[PBEsol+SOC] orthorhombic VK2Cl3F (Immm, No. 71) (remark: not the ground state): highest spin moment of any atom = 2.609 μ_B, largest single-atom μ_orb (magnitude) = 0.050 μ_B
[r²SCAN] tetragonal ZnIr2Zr (P4/mmm, No. 123): resistivity ρ at 300 K = 9.7 μΩ·cm
[r²SCAN] trigonal RhNaKRbH6 (P3m1, No. 156): lowest optical phonon frequency at Γ (imaginary shown as negative) = 69.79 cm⁻¹, ε_∞ (isotropic average) = 2.704, directionally averaged long-wavelength refractive index = 1.644, birefringence Δn (n_e − n_o) = -0.030
[PET-OMat-S (machine-learned potential)] zincblende MgSe: energy relative to the NiAs-type phase = -27.08 meV atom⁻¹
[HSE06] cubic Cu3PSe4 (P-43m, No. 215) (remark: doubtful): calculated energy gap = 0.32 eV [observed: Cu3PSe4 (Pmn21): band gap = 1.35 eV (optical band gap)]
[r²SCAN] hexagonal InPdY (P-62m, No. 189): near-Fermi-level density of states (DOS, window half-width ≈ 0.4 eV) = 0.574 states/eV per atom, frequency of the highest optical mode at Γ in the computed cell = 168.4 cm⁻¹
[r²SCAN] tetragonal InCd2AgS4 (I-42m, No. 121), at 3 GPa (remark: without LO-TO splitting): highest-frequency Γ mode without LO–TO splitting = 330 cm⁻¹
[r2SCAN+rVV10] trigonal Hf3SSe5 (P3m1, No. 156): reciprocal of the direction-averaged inverse hole effective mass = 0.283 mₑ, Voigt–Reuss–Hill shear modulus = 25.21 GPa, VRH Young's modulus = 61.21 GPa, elastic stiffness c11 = 130.9 GPa, elastic stiffness c12 = 25.67 GPa
[r²SCAN] rhombohedral ordered Ga0.25Al1.75NAs (R3m, No. 160): V/N = 16.1 Å³ per atom
[PBEsol] tetragonal Ga2CuCo (I-4m2, No. 119): D_calc = 8.873 g/cm3, mean nearest-neighbour (NN) spacing = 2.487 Å, a = 3.517 Å, unit-cell parameter c = 7.925 Å, mean distance between the gallium site and the 12 closest atoms = 2.595 Å
[r²SCAN] orthorhombic InPd2Pt2 (Immm, No. 71) (remark: without LO-TO splitting): highest-frequency Γ mode without LO–TO splitting = 190 cm⁻¹
[PBEsol] SiSn (Pmma), +3.6% biaxial strain in the (001) plane: V/N = 27.5 Å³ per atom
[PBEsol] SnGeO4 (Cmmm), -1.5% biaxial strain in the (001) plane: strain energy E_s = 5.423 meV atom⁻¹, half-trace of the in-plane stress tensor (compression negative) = -5.268 GPa
[HSE06] Mg3SnS4 (P4/mmm), +3.6% shear strain between [100] and [001]: lowest optical phonon frequency at Γ (imaginary shown as negative) = 63.90 cm⁻¹
[WC] tetragonal ordered Sc0.625Al0.375N (P4mm, No. 99): calculated energy gap = 0.20 eV
[r²SCAN] tetragonal RuBaAs (P4/nmm, No. 129), -1% (001) biaxial strain: V/N = 28.8 Å³ per atom